| Compound | Symmetry | Case | experimental value | Theory | Result |
|---|---|---|---|---|---|
| Fe3Al2Si3 | P-1 | - | band gap 0.18 eV (polycrystal, Arrhenius plot of resistivity) | HISS | theoretical maximum bandgap in the neighbourhood of the Fermi energy 1.198 eV; theoretical HOMO-LUMO energy gap ΔE_HL 1.198 eV |
| trigonal Hf₂S (dihafnium sulfide) | P3̄m1 | (112̄0) face, 5.1 Å thick film | - | r2SCAN | theoretical energy gap 0.00 eV |